Computed values

CuAlSSe (space group No. 24), Al-site Ge (Ge<sub>Al</sub>), 1 in 8 by HSE06 → computed highest occupied to lowest unoccupied eigenvalue gap 0.000 eV
In<sub>7</sub>P<sub>3</sub>As<sub>4</sub> (space group No. 160), neutral In monovacancy (V<sub>In</sub>) (site 2 of 7), 42-atom cell by r²SCAN → maximum atom-resolved spin moment 0.455 Bohr magnetons
TiMoSiC<sub>3</sub> (space group No. 156), neutral C-on-Si antisite defect (C<sub>Si</sub>) (site 1 of 2), 48-atom cell, from the pure elements by PET-OMat-S (machine-learned potential) → ΔE<sub>f</sub> 4.42 eV
Ti<sub>3</sub>Mo<sub>2</sub>Co (space group No. 123) by SevenNet-0 (machine-learned potential) → atomic volume 15.0 Å³/atom
ZnSi<sub>2</sub>O<sub>5</sub>(001) slab (space group No. 63), 14.6 Å film by r²SCAN → average nearest-neighbor distance ⟨d<sub>NN</sub>⟩ 1.697 Å, geometric slab thickness excluding atomic radii 13.91 Å, shortest nearest-neighbor distance 1.566 Å
HfNbS2Te2 (space group P2/m) by r2SCAN-L → computed band-gap energy 0.00 eV
W<sub>2</sub>MoSi<sub>5</sub>C<sub>8</sub> (space group No. 160), C-site N (N<sub>C</sub>) (site 7 of 8), 12.5% N by SOGGA → density of states within about 0.4 eV of the Fermi energy 0.394 states/eV per atom
SrCo2N2 (space group I4/mcm), (100) surface, 6.0 Å film by HISS (remark: doubtful: it includes the strain energy of another functional's geometry) → γ<sub>surf</sub> 1.27 J/m²
SrBi2O4 (space group C2/m) by r2SCAN+D3(BJ) → unit-cell parameter a 19.25 Å, unit cell dimension b 4.337 Å, length of lattice vector c 6.006 Å, ρ<sub>calc</sub> 7.561 g/cc, average nearest-neighbor distance ⟨d<sub>NN</sub>⟩ 2.132 Å, lattice angle β of the conventional cell 93.56 ° [experimental value: a = 19.301, b = 4.356, c = 6.105 Å (X-ray powder diffraction, on the paper's own axes), density = 7.392 g/cm³ (from XRD lattice parameters)]
KAg<sub>2</sub>SbSe<sub>4</sub>(100) slab (space group No. 121), 7.0 Å film by PBEsol (remark: doubtful: the cells may differ in a second way, such as a distortion that only some of them made, so their differences needn't come from the stated change) → γ<sub>surf</sub> 0.14 J/m²
strontium zirconium trioxide (space group No. 74) by PBEsol → mean electronic dielectric constant ε<sub>∞</sub> 4.666, directionally averaged long-wavelength refractive index 2.160
Nb<sub>3</sub>Mo<sub>4</sub> (space group No. 160), neutral Mo monovacancy (V<sub>Mo</sub>) (next to 7 Mo and 7 Nb), 28-atom cell, Mo-rich by r2SCAN+SOC (remark: doubtful) → ΔE<sub>f</sub> 4.62 eV